First-principles data

We ran PBEsol on ordered Mg0.25Cd0.75S0.5Se0.5 (space group Amm2, #38) (in the unit cell of MgZn3S2Se2) and found that its average nearest-neighbor distance is 2.425 Å and its avg. NN distance at the Cd site (4 neighbors) is 2.493 Å.
When Cd3SeTe2 (space group I-4m2, #119) is calculated with Stillinger-Weber (force field), the shear modulus (VRH average) is 22.72 GPa, the Young's modulus (Voigt–Reuss–Hill average) is 58.51 GPa, the elastic modulus C11 is 77.94 GPa, the elastic modulus C12 is 25.41 GPa, the elastic modulus C13 is 34.09 GPa and the elastic modulus C33 is 70.10 GPa.
We ran PBE on a nanosheet of CrPCl and found that its net magnetization is 0.67 μB/atom.
We ran r2SCAN on Ge2Sb2S2Te3 (space group Cm, #8) and found that its lattice parameter along the a axis is 13.30 Å, its lattice parameter b is 5.925 Å, its c-axis lattice parameter is 9.509 Å, its D_calc is 5.119 g/cc, its average nearest-neighbor distance is 2.601 Å and its conventional unit cell angle β is 133.7 degrees.
We ran GFN1-xTB (tight binding) on ordered Sn0.25Si0.75C (space group P-43m, #215) (+0.5% [111] uniaxial strain) and found that its V/N is 11.7 Å3/atom.
We ran HSE06@PBE on GeC (space group P63/mmc) and found that its calculated electronic band gap is 1.42 eV.
When WSTe (space group P-6m2, #187) (-1.2% isotropic strain within the (0001) plane) is calculated with PBE+D3(BJ), the strain component in the direction normal to (0001) is 0.461 %.
When Cd2AsCl (space group R3m) is calculated with PBE+D3(BJ), the shear modulus (VRH average) is 6.76 GPa, the Young's modulus (Voigt–Reuss–Hill average) is 18.87 GPa, the elastic modulus C11 is 59.65 GPa, the elastic modulus C12 is 45.69 GPa, the elastic modulus C13 is 15.22 GPa and the elastic modulus C33 is 32.73 GPa.
When Pb2ZrTiO6 (space group P4/mmm) is calculated with PBEsol, the direction-averaged hole mass m_h (harmonic mean) is 0.431 m₀.
When BaPbTi2O6 (space group Pmm2, #25) ([001]–[010] shear strain: +3%) is calculated with PBEsol, the average nearest-neighbor distance is 2.033 Å, the minimum first-shell distance around Pb is 2.515 Å and the maximum distance from Pb to its first-shell neighbors is 2.855 Å.
We ran revTPSS on LiAgSe (space group P4/nmm, #129) (+2% biaxial (001) strain at constant perpendicular cell length) and found that its elastic strain energy is 2.320 meV atom⁻¹ and its mean in-plane stress (negative in compression) is 2.205 GPa.
When InGa2P3 (space group P3m1, #156) (+1.5% isotropic strain within the (0001) plane) is calculated with PBEsol, the lattice parameter along the a axis is 4.004 Å, the c-axis lattice parameter is 9.637 Å, the D_calc is 4.309 g/cc, the average nearest-neighbor distance is 2.389 Å, the minimum first-shell distance around Ga is 2.347 Å and the maximum distance from Ga to its first-shell neighbors is 2.423 Å.
When ordered Si2.5Ge0.5C2 (space group I-4m2, #119) (+1% [001] uniaxial strain) is calculated with r2SCAN, the lattice parameter along the a axis is 3.176 Å, the c-axis lattice parameter is 23.76 Å, the D_calc is 3.618 g/cc, the average nearest-neighbor distance is 1.946 Å, the minimum first-shell distance around Ge is 2.320 Å and the maximum distance from Ge to its first-shell neighbors is 2.320 Å.
We ran PBEsol on SrAuMnAs2 (space group I-4m2, #119) ([001]–[100] shear strain: +1.8%) and found that its average nearest-neighbor distance is 2.714 Å, its minimum first-shell distance around Mn is 2.569 Å and its maximum distance from Mn to its first-shell neighbors is 2.594 Å.
When In2Ga4P5As (space group Cm, #8) (-1.2% [100] uniaxial strain) is calculated with PET-OMAD-S+D3(BJ) (machine-learned potential), the V/N is 21.5 Å3/atom.
We ran HSE06@PBE on B3PAsSb (space group P3m1, #156) and found that its calculated smallest direct gap is 2.239 eV.
We ran PBE+U on Mn5Sb3O14 (space group P31m) and found that its heat of formation is -1.59 eV/atom.
When BiAs3Se2Te4 (space group Cm, #8) (in the unit cell of BiSb3Se2Te4) is calculated with PBE+D3(BJ) (remark: doubtful: the cells may differ in a second way, such as a distortion that only some of them made, so their differences needn't come from the stated change), the average nearest-neighbor distance is 2.832 Å and the avg. NN distance at the As site (6 neighbors) is 2.929 Å.
When In2AsP (space group P-4m2) is calculated with PBE+D3(BJ), the heat of formation is -0.17 eV/atom.
When Fe2Pt3Ni3 (space group P4mm, #99) (+2% isotropic strain within the (001) plane) is calculated with EAM (force field), the V/N is 12.2 Å3/atom.
When ordered Hf0.5Ti0.5N (space group Pmmn, #59) is calculated with MACE-MPA-0 (machine-learned potential), the heat of formation is -1.74 eV/atom.
When ordered GeS0.75Se1.25 (space group C2, #5) (+2% biaxial (001) strain at constant perpendicular cell length) is calculated with optB88-vdW (remark: doubtful), the average electron effective mass is 0.84 m₀.
Experiment gives YN (Fm-3m) a volume of 14.50 Å³/atom (diffraction). We ran RPBE on rock-salt YN (space group Fm-3m) and found that its V/N is 15.1 Å3/atom.
When HfTa (space group P4/mmm) is calculated with PET-OMat-S (machine-learned potential) (remark: doubtful: it relaxed to a cell whose proportions differ from the given one's by over 8%), the V/N is 20.5 Å3/atom.